Simulation summary

Crystal  Space group  Case  lab value  Theory  Remark  Result
Ga6 S1 Se2 Te3  No. 8  -  -  GLLB-SC  -  theoretical width of the largest electronic gap close to E$_F$ 1.316 eV; theoretical HOMO-LUMO energy gap ΔE$_{HL}$ 1.316 eV
ordered InTe$_{0.5}$Se$_{0.25}$S$_{0.25}$  No. 160  I$_{\mathrm{Te}}$ (site 2 of 2), 1 in 8  -  HSE06+D3(BJ)  -  theoretical width of the largest electronic gap close to E$_F$ 0.857 eV; theoretical HOMO-LUMO energy gap ΔE$_{HL}$ 0.000 eV
magnesium germanium phosphide (MgGeP$_2$)  No. 122  -  MgGeP2 (sphalerite, F-43m): band gap = 2.0 eV  DD-r2SCANH  -  theoretical width of the largest electronic gap close to E$_F$ 2.276 eV; theoretical HOMO-LUMO energy gap ΔE$_{HL}$ 2.276 eV
Ge2 Si7 Sn3  No. 6  -  -  HSE06  -  theoretical width of the largest electronic gap close to E$_F$ 0.810 eV; theoretical HOMO-LUMO energy gap ΔE$_{HL}$ 0.810 eV
InGaAl6N8  P3m1  -  -  DSH  -  theoretical width of the largest electronic gap close to E$_F$ 2.837 eV; theoretical HOMO-LUMO energy gap ΔE$_{HL}$ 2.837 eV
ScAgTe$_2$ (scandium silver telluride)  No. 160  v$_{\mathrm{Te}}^{×}$ (4-fold site), 28-atom cell  -  GW (G₀W₀@HSE06)  -  theoretical width of the largest electronic gap close to E$_F$ 1.595 eV; theoretical HOMO-LUMO energy gap ΔE$_{HL}$ 1.595 eV
1:2 ordered perovskite barium cobalt tantalate  -  Sn$_{\mathrm{Ta}}$, 1 in 4  -  HSE06  doubtful  theoretical width of the largest electronic gap close to E$_F$ 1.716 eV
ordered In$_{0.2}$Ga$_{0.8}$N  No. 8  Mn$_{\mathrm{Ga}}$ (site 3 of 4), 1 in 12  In0.2Ga0.8N (alloy, P63mc): band gap = 2.4 eV (film, 298 K, n-type, corrected for Fermi energy using interpolated electron mass, resonant Raman scattering)  optB88-vdW  -  theoretical width of the largest electronic gap close to E$_F$ 0.658 eV
stannite Cu$_2$CdSiTe$_4$  No. 121  -  -  optPBE-vdW  -  theoretical width of the largest electronic gap close to E$_F$ 0.398 eV; theoretical HOMO-LUMO energy gap ΔE$_{HL}$ 0.398 eV
ScIn4AlN6  C2  neutral Al-on-In antisite (site 4 of 4), 36-atom cell  -  HSE06  -  theoretical width of the largest electronic gap close to E$_F$ 2.130 eV; theoretical HOMO-LUMO energy gap ΔE$_{HL}$ 2.130 eV
6H-zinc sulfide  No. 186  Ni$_{\mathrm{Zn}}$ (site 2 of 3), 1 in 18  undoped ZnS (6H, P63mc): band gap = 3.84 eV  HSE06  doubtful: the k-mesh, or the interpolation on it, may be too coarse  theoretical width of the largest electronic gap close to E$_F$ 0.740 eV; theoretical HOMO-LUMO energy gap ΔE$_{HL}$ 0.684 eV
Mg3V2O8  Cmce  Cr substituting for Mg (site 1 of 2), 1 in 6  undoped Mg3V2O8 (Cmce): optical gap = 3.85 eV (fundamental absorption boundary, optical absorption)  r2SCAN  -  theoretical width of the largest electronic gap close to E$_F$ 1.533 eV; theoretical HOMO-LUMO energy gap ΔE$_{HL}$ 0.000 eV
rock-salt strontium oxide  No. 225  -  band gap = 5.7 eV  DD-RSH-CAM  -  theoretical width of the largest electronic gap close to E$_F$ 6.177 eV; theoretical HOMO-LUMO energy gap ΔE$_{HL}$ 6.177 eV
ordered W$_{0.4}$Mo$_{0.6}$S$_{1.8}$Se$_{0.2}$  -  Se$_{\mathrm{S}}^{×}$ (site 1 of 9) in a sheet, 30-atom cell  -  r2SCAN  -  theoretical width of the largest electronic gap close to E$_F$ 1.760 eV; theoretical HOMO-LUMO energy gap ΔE$_{HL}$ 1.760 eV
Al5 As4 Ga1 Sb2  No. 3  Sn$_{\mathrm{Al}}$ (site 1 of 3), 1 in 10  -  HSE06  -  theoretical width of the largest electronic gap close to E$_F$ 0.791 eV; theoretical HOMO-LUMO energy gap ΔE$_{HL}$ 0.000 eV
ordered Mg$_{0.2}$Zn$_{0.8}$S$_{0.6}$Te$_{0.4}$  No. 8  -  -  HSE06  -  theoretical width of the largest electronic gap close to E$_F$ 1.294 eV; theoretical HOMO-LUMO energy gap ΔE$_{HL}$ 1.294 eV
fluorite ceria  -  Hf$_{\mathrm{Ce}}$, 1 in 8  undoped CeO2 (Fm-3m): band gap = 3.2 eV (bulk)  RS-DDH  -  theoretical width of the largest electronic gap close to E$_F$ 3.410 eV; theoretical HOMO-LUMO energy gap ΔE$_{HL}$ 3.410 eV
dreyerite (bismuth vanadate)  -  As$_{\mathrm{V}}$, 1 in 6  -  mBEEF  -  theoretical width of the largest electronic gap close to E$_F$ 2.861 eV; theoretical HOMO-LUMO energy gap ΔE$_{HL}$ 2.861 eV
SiN2  Pa-3  -  -  sX-LDA  -  theoretical width of the largest electronic gap close to E$_F$ 6.628 eV; theoretical HOMO-LUMO energy gap ΔE$_{HL}$ 6.628 eV
Ga2 Se2 Te1  No. 9  -  -  HSE06  -  theoretical width of the largest electronic gap close to E$_F$ 2.063 eV; theoretical HOMO-LUMO energy gap ΔE$_{HL}$ 2.063 eV
ZnGa$_2$SnO$_6$ (zinc gallium tin oxide)  No. 164  Sn$_{\mathrm{Zn}}^{×}$, 40-atom cell  -  HSE06  -  theoretical width of the largest electronic gap close to E$_F$ 2.153 eV; theoretical HOMO-LUMO energy gap ΔE$_{HL}$ 0.000 eV
Mg3Nb6O11  P-3m1  -  -  HSE06  -  theoretical width of the largest electronic gap close to E$_F$ 1.251 eV; theoretical HOMO-LUMO energy gap ΔE$_{HL}$ 1.251 eV
Ag4 O4 S1 Te1  No. 198  Se$_{\mathrm{S}}$, 1 in 4  -  HSE06  -  theoretical width of the largest electronic gap close to E$_F$ 1.507 eV; theoretical HOMO-LUMO energy gap ΔE$_{HL}$ 1.507 eV
Ca4 S1 Sb2  No. 122  v$_{\mathrm{S}}^{×}$, 28-atom cell  -  AM05  doubtful  theoretical width of the largest electronic gap close to E$_F$ 0.419 eV
Rb2ThPbS4  P2/m  -  -  HSE06  -  theoretical width of the largest electronic gap close to E$_F$ 2.615 eV; theoretical HOMO-LUMO energy gap ΔE$_{HL}$ 2.615 eV
PdSnSe$_4$ (palladium tin selenide)  -  Pt$_{\mathrm{Pd}}$ in a sheet, 1 in 6  -  HISS  -  theoretical width of the largest electronic gap close to E$_F$ 1.404 eV; theoretical HOMO-LUMO energy gap ΔE$_{HL}$ 1.404 eV
LiSc$_2$NbN$_4$ (lithium scandium niobium nitride)  No. 42  v$_{\mathrm{Li}}^{×}$, 32-atom cell  -  HSE06  -  theoretical width of the largest electronic gap close to E$_F$ 0.947 eV; theoretical HOMO-LUMO energy gap ΔE$_{HL}$ 0.000 eV
BaCoP2O7  P-1  Sn substituting for P (site 2 of 2), 1 in 8  -  r2SCAN  doubtful  theoretical width of the largest electronic gap close to E$_F$ 1.007 eV
RbZnI$_3$ (rubidium zinc iodide)  No. 12  I$_{\mathrm{i}}^{×}$, 30-atom cell  -  HISS  -  theoretical width of the largest electronic gap close to E$_F$ 2.362 eV; theoretical HOMO-LUMO energy gap ΔE$_{HL}$ 1.740 eV; total magnetization of the cell 1 μB; largest single-site spin moment (m$_{max}$) 0.572 μB
monoclinic zinc tungstate  -  Re$_{\mathrm{Zn}}$, 1 in 4  -  r2SCAN  -  theoretical width of the largest electronic gap close to E$_F$ 1.938 eV; theoretical HOMO-LUMO energy gap ΔE$_{HL}$ 0.000 eV
CaRu$_2$O$_6$ (calcium ruthenium oxide)  No. 162  v$_{\mathrm{O}}^{×}$, 27-atom cell  -  r2SCAN  doubtful: the cells may be in different spin or electronic states, so their differences needn't come from the stated change  theoretical width of the largest electronic gap close to E$_F$ 0.397 eV; theoretical HOMO-LUMO energy gap ΔE$_{HL}$ 0.397 eV
rhombohedral LaGaO3  R-3c  Ir substituting for Ga, 1 in 8  undoped LaGaO3 (orthorhombic perovskite, Pnma): band gap = 4.4 eV  r2SCAN  -  theoretical width of the largest electronic gap close to E$_F$ 2.946 eV; theoretical HOMO-LUMO energy gap ΔE$_{HL}$ 2.946 eV